Within r2SCAN+U, rhombohedral Sc3MoO6 [R-3] is found to have an E_f of -3.4 eV atom⁻¹.
rhombohedral CaMg3BiSb2Te [R-3m] was studied in optB86b-vdW, where its E_f equals -0.7 eV atom⁻¹.
rhombohedral Hg3MoO6 [R-3] was studied in r²SCAN, where its E_f equals -0.9 eV atom⁻¹.
Within r2SCAN+rVV10, trigonal Au3NbTe4 [P-3m1] is found to have an E_f of 0.0 eV atom⁻¹.
Pt5SeS4 [P42/m] was studied in r²SCAN, where its E_f equals -0.5 eV atom⁻¹.
tetragonal CrBeC2 [I-42d] was studied in r²SCAN, where its E_f equals 0.7 eV atom⁻¹.
hexagonal MnSi2CN2 [P6_3mc] was studied in r²SCAN, where its E_f equals -0.7 eV atom⁻¹.
tetragonal Ni6CrO8 [P-4m2] was studied in r2SCAN+U+rVV10, where its E_f equals -1.3 eV atom⁻¹.
VRuRh6Ir [Cmmm] was studied in r²SCAN, where its E_f equals -0.2 eV atom⁻¹.
Within r2SCAN+rVV10, orthorhombic RbCuTeS3 [Pbca] is found to have an E_f of -0.5 eV atom⁻¹.
hexagonal ordered Rb0.5Na0.5NbSe2 [P6_3/mmc] was studied in r2SCAN+rVV10, where its E_f equals -1.2 eV atom⁻¹.
monoclinic Mg2Pt3O8 [C2/m] was studied in r²SCAN, where its E_f equals -1.3 eV atom⁻¹.
Within r²SCAN, Ti3WC4 [I4/mmm] is found to have an E_f of -0.8 eV atom⁻¹.
CoAlO3 [R-3] was studied in r²SCAN, where its E_f equals -2.3 eV atom⁻¹.
Within r²SCAN, cubic Nb3MoC4 [Pm-3m] is found to have an E_f of -0.4 eV atom⁻¹.
tetragonal ordered Sn0.375Ge0.5Si0.125 [I-42m] was studied in r2SCAN+rVV10, where its E_f equals 0.0 eV atom⁻¹.
Within r²SCAN, KCuSe4 [P213] is found to have an E_f of -0.4 eV atom⁻¹.
Within r2SCAN+rVV10, Ag2GeO3 [P42/n] is found to have an E_f of -0.9 eV atom⁻¹.
Within r²SCAN, cubic Ga [Fm-3m] is found to have an E_f of 0.1 eV atom⁻¹.
Within r²SCAN, hexagonal WRe8C [P-6m2] is found to have an E_f of 0.0 eV atom⁻¹.
cubic Ba2PtTe [Fm-3m] was studied in r2SCAN+rVV10, where its E_f equals -1.3 eV atom⁻¹.
Measurements on TeO2 (P41212) find a formation enthalpy of -322.7 kJ/mol. Within HSE06, orthorhombic TeO2 [Ima2] is found to have an E_f of -0.9 eV atom⁻¹.
Within r²SCAN, Ti6IrNbO16 [C2/m] is found to have an E_f of -3.0 eV atom⁻¹.
SrNiO3 [C2/m] was studied in r2SCAN+U+rVV10, where its E_f equals -1.8 eV atom⁻¹.